{"compound": "CoPd2Ni", "space_group": "Pmmm", "method": "EAM (force field)", "volume [Å³/atom]": 13.2}
{"compound": "boron nitride (BN)", "system": "nanosheet, under +1.6% of biaxial strain in its plane", "method": "DFT (PBEsol)", "calculated widest gap near the Fermi level [eV]": 4.517, "calculated gap between filled and empty levels [eV]": 4.517}
{"compound": "L10 PtZn (110) surface", "system": "10.2 Å film", "method": "DFT (PBE)", "density of states within about 0.2 eV of the Fermi level [states/eV per atom]": 0.356}
{"compound": "PbBr2", "space_group": "P3m1", "system": "sheet, 1 layer", "method": "r2SCAN+rVV10", "cleavage energy [J/m2]": 0.17}
{"compound": "cinnabar-type cadmium(II) telluride (10-10) surface", "system": "13.3 Å film", "method": "SevenNet-l3i5 (machine-learned potential)", "surface energy [J/m2]": 0.28}
{"compound": "monoclinic Ag2ZnSiSO3", "space_group": "No. 7", "method": "MACE-MPA-0+D3(BJ) (machine-learned potential)", "volume [Å³/atom]": 14.5}
{"compound": "cubic TiNi2Al (110) surface", "space_group": "No. 225", "system": "4.2 Å film", "method": "DFT-LDA", "remark": "doubtful: it includes the strain energy of another functional's geometry", "surface energy [J/m2]": 2.15}
{"compound": "AuCdSb", "space_group": "F-43m", "system": "(110) surface, 9.4 Å film", "method": "DFT-LDA", "work function [eV]": 4.43}
{"compound": "R8 elemental silicon (10-11) surface", "system": "10.4 Å film, hydrogen-capped", "method": "DFT (PBEsol)", "ionization energy [eV]": 4.31}
{"compound": "alpha-tin(II) selenide", "system": "nanosheet, 3 layers", "measured": "SnSe (alpha phase monolayer, staggered black-phosphorus type, Pnma): band gap 2.12 eV (monolayer, film, 4.2 K, scanning tunneling spectroscopy)", "method": "rVV10", "remark": "doubtful", "calculated band gap [eV]": 0.74}
{"compound": "MnCoNi2", "space_group": "Pmmm", "method": "PET-OMat-S (machine-learned potential)", "remark": "not the ground state", "bulk modulus [GPa]": 157}
{"compound": "trigonal Co2NiSi6 (11-20) surface", "space_group": "No. 164", "system": "7.5 Å film", "method": "DFT (PBEsol)", "mean distance to the nearest neighbour [Å]": 2.295, "distance between the film's outermost nuclei [Å]": 5.806, "shortest distance between two atoms [Å]": 2.265}
{"compound": "rhombohedral B2NP (11-20) surface", "space_group": "No. 160", "system": "8.7 Å film", "method": "LAK", "electron affinity [eV]": 4.31}
{"compound": "cubic trilithium antimonide", "system": "neutral V_Sb center, 64-atom cell, Li-rich", "method": "r2SCAN+D3(BJ)", "remark": "doubtful: it includes the strain energy of another functional's geometry", "defect formation energy [eV]": 1.14}
{"compound": "trigonal platinum disulphide (PtS2)", "space_group": "No. 164", "system": "nanosheet, 2 layers", "method": "MACE-MPA-0+D3(BJ) (machine-learned potential)", "cleavage energy [J/m2]": 0.62}
{"compound": "3C-gallium monophosphide (110) surface", "system": "11.5 Å film", "measured": "surface energy 1.9 J/m² (zinc-blende, (110) face)", "method": "PBE+D4", "surface energy [J/m2]": 1.10}
{"compound": "nickel (Ni)", "system": "thin (110)-oriented layer, about 7 Å thick, with Pt for the outermost Ni", "method": "DFT (PBE)", "net moment [μB/atom]": 0.57}
{"compound": "NiAl3", "space_group": "Cmmm", "system": "Cd substituting for Al (next to 10 Al and 2 Ni), 1 in 24", "method": "r2SCAN meta-GGA", "substitution energy [eV]": 1.13}
{"compound": "trigonal GeSSe", "space_group": "No. 156", "system": "nanosheet, 4 layers", "method": "r2SCAN+rVV10", "remark": "doubtful", "electron affinity [eV]": 6.30}
{"compound": "L21 LuCu2In (110) surface", "system": "9.1 Å film", "method": "DFT (PBEsol)", "mean distance to the nearest neighbour [Å]": 2.747, "distance between the film's outermost nuclei [Å]": 7.198, "shortest distance between two atoms [Å]": 2.726}
{"compound": "rhombohedral ordered K0.5Na0.5I (11-20) surface", "space_group": "No. 166", "system": "4.7 Å film", "method": "HSEsol", "electron affinity [eV]": 1.77}
{"compound": "cubic YPdGe (110) surface", "space_group": "No. 216", "system": "6.8 Å film", "method": "r2SCAN meta-GGA", "remark": "doubtful: it includes the strain energy of another functional's geometry", "surface energy [J/m2]": 1.21}
{"compound": "NiSi2", "space_group": "Fm-3m", "system": "(111) surface, 12.6 Å film", "method": "LDA (VWN)", "remark": "doubtful: it includes the strain energy of another functional's geometry", "surface energy [J/m2]": 1.28}
{"compound": "L11 NiCu (11-20) surface", "system": "7.5 Å film", "method": "DFT (PBE)", "density of states within about 0.2 eV of the Fermi level [states/eV per atom]": 1.011, "spin polarisation near the Fermi level [%]": -61.34, "largest spin moment on one atom [μB]": 0.547}